First-principles data

* In₃AsS₃ (Cm): r²SCAN+rVV10 energy above hull 73 meV/atom, cohesive energy 3.47 eV/atom, density 4.47 g/cm³
* Sc₅Sb₄S (I4/mmm): r²SCAN highest phonon frequency 301 cm-1, mean phonon frequency 157 cm-1, Debye temperature of the mean phonon frequency 301 K, widest phonon gap 12 cm-1, zero point energy 29.2 meV/atom, isochoric specific heat at 298 K 0.317 J/(g K)
* LaLuO3 (R-3), at 600 K: r²SCAN frequency below which heat is carried (50%) 47 cm-1, frequency below which heat is carried (90%) 139 cm-1
* AgCO₂ (P2₁/c): r²SCAN volume 12.2 Å³ per atom [experimental value: volume 12.44 Å³/atom (300 K, diffraction)]
* RhSi (P2₁/c): HSE06+SOC undoped Seebeck coefficient with scattering by density of states (300 K) 2 μV/K, undoped Seebeck coefficient with scattering by density of states (600 K) 18 μV/K, undoped Seebeck coefficient with scattering by density of states (900 K) 27 μV/K
* Nb₂Tl₅S₄Br₉ (Immm): r²SCAN+rVV10 (remark: has imaginary modes; without LO-TO splitting) top optical phonon 588 cm⁻¹
* PdCoP (P4/nmm): r²SCAN phonon energy below which half of the resistivity at 77 K lies 13 meV
* ZnSrO₂ (R-3m), at a temperature of 600 K: r²SCAN lattice thermal conductivity within one 100 nm grain (a) 3.2 W/(m K), lattice thermal conductivity within one 100 nm grain (b) 3.2 W/(m K), lattice thermal conductivity within one 100 nm grain (c) 5.2 W/(m K)
* HfMnO₄ (P2/c): r²SCAN+U highest phonon frequency 786 cm-1, mean phonon frequency 400 cm-1, Debye temperature of the mean phonon frequency 767 K, widest phonon gap 0 cm-1, zero point energy 74.3 meV/atom, isochoric specific heat at 298 K 0.364 J/(g K)
* BaCa2MgSi2O8 (P-3m1), holes: r²SCAN+SOC highest power factor over relaxation time (300 K) 13 ×10¹⁰ W/(m K² s), highest power factor over relaxation time (600 K) 26 ×10¹⁰ W/(m K² s), highest power factor over relaxation time (900 K) 33 ×10¹⁰ W/(m K² s)
* V₃CsO₈ (P2₁/m), electrons: HSE06+SOC Seebeck coefficient at 600 K (doping 1e+18 per cm³) -697 μV/K, Seebeck coefficient at 600 K (doping 1e+19 per cm³) -499 μV/K, Seebeck coefficient at 600 K (doping 1e+20 per cm³) -301 μV/K, Seebeck coefficient at 600 K (doping 1e+21 per cm³) -108 μV/K
* Cu₂Mg₂Sr₃Sb₄ (P-3m1): r²SCAN+SOC (remark: The undoped crystal's own electrons and holes change the coefficient by 10 μV/K or more up to 10¹⁸ per cm³ at 600 K and up to 10¹⁹ at 900 K, and the second set's often at heavier doping and lower temperature too. Those values hang on the gap, and on giving electrons and holes the same relaxation time. r2SCAN usually makes a gap too narrow. HSE06 gives these bands a gap of 0.60 eV) undoped conductivity over relaxation time (a, 300 K) 0.0045 ×10¹⁸ per Ω m s, undoped conductivity over relaxation time (a, 600 K) 0.33 ×10¹⁸ per Ω m s, undoped conductivity over relaxation time (a, 900 K) 1.6 ×10¹⁸ per Ω m s, undoped conductivity over relaxation time (c, 300 K) 0.00024 ×10¹⁸ per Ω m s, undoped conductivity over relaxation time (c, 600 K) 0.016 ×10¹⁸ per Ω m s, undoped conductivity over relaxation time (c, 900 K) 0.081 ×10¹⁸ per Ω m s